Simulation summary

r2SCAN meta-GGA run on AgBF4 (Cmcm, No. 63) finished: volume per atom = 13.4 Å³ per atom [experiment: AgBF4 (Pnma): volume 12.09 Å³/atom (diffraction)]
r2SCAN meta-GGA run on ZnY2ScN (P4/mmm, No. 123) finished: volume per atom = 20.1 Å³ per atom
DFT (PBEsol) run on Li2GeSe2Te (Imm2, No. 44), +1.5% biaxial strain in the (001) plane finished: volume per atom = 25.4 Å³ per atom
PBEsol+D3(BJ) run on ordered Hg0.2Zn0.8Se0.8Te0.2 (Imm2, No. 44) finished: volume per atom = 23.8 Å³ per atom
r2SCAN+D4 run on ordered CuGa0.5Al0.5O2 (P-6m2, No. 187) finished: volume per atom = 10.3 Å³ per atom
HSE06 hybrid DFT run on Mo2O3 (R-3c, No. 167) finished: volume per atom = 10.2 Å³ per atom
r2SCAN meta-GGA run on YNi2GeP (I4mm, No. 107) finished: volume per atom = 14.9 Å³ per atom
HISS run on NbW2Mo9 (Immm, No. 71), +1.5% biaxial strain in the (010) plane finished: volume per atom = 15.8 Å³ per atom
MACE-MPA-0 (machine-learned potential) run on NbMoN (P4/nmm, No. 129) finished: volume per atom = 12.4 Å³ per atom
PET-MAD-S 1.6 (machine-learned potential) run on Ga2O3 (P6_3/mmc, No. 194) finished: volume per atom = 10.2 Å³ per atom [experiment: Ga2O3 (C2/m): volume 10.44 Å³/atom (273 K, diffraction)]
r2SCAN meta-GGA run on NaAg4Br5 (I4/mmm, No. 139) finished: volume per atom = 24.5 Å³ per atom
HSE06 hybrid DFT run on Au2In3 (P-3m1, No. 164) finished: volume per atom = 23.3 Å³ per atom
MS-PBEl run on Ta2Nb2CN (P3m1, No. 156) finished: volume per atom = 13.7 Å³ per atom
TM run on InBSb2 (P-4m2, No. 115), +2% uniaxial strain along [100] finished: volume per atom = 25.2 Å³ per atom
MS-B86bl run on A15 Nb finished: volume per atom = 18.3 Å³ per atom [experiment: Nb (Im-3m): volume 17.98 Å³/atom (diffraction)]
GFN1-xTB (tight binding) run on GeSi5 (P3m1), -1.5% biaxial strain in the (0001) plane finished: volume per atom = 21.9 Å³ per atom
PET-OMat-S+D3(BJ) (machine-learned potential) run on MoSTe (Cm, No. 8), +1.5% uniaxial strain along [010] finished: volume per atom = 21.2 Å³ per atom
r2SCAN meta-GGA run on RbK2OCl (P4/mbm, No. 127) finished: volume per atom = 27.8 Å³ per atom
DFT (PBEsol) run on Ba4SbI5 (C2/m, No. 12) finished: volume per atom = 48.7 Å³ per atom
r2SCAN meta-GGA run on K2UO4 (I4/mmm, No. 139) finished: volume per atom = 17.8 Å³ per atom [experiment: volume 17.62 Å³/atom (diffraction)]
MS1 run on In2AlNAs2 (I-4m2) finished: volume per atom = 22.0 Å³ per atom
rVV10 run on SnPt3S8 (P-3m1) finished: volume per atom = 20.2 Å³ per atom
r2SCAN meta-GGA run on MgYZn2Pb (I-4m2, No. 119) finished: volume per atom = 21.6 Å³ per atom
r2SCAN+D3(BJ) run on BaO3 (Aea2, No. 41) finished: volume per atom = 16.5 Å³ per atom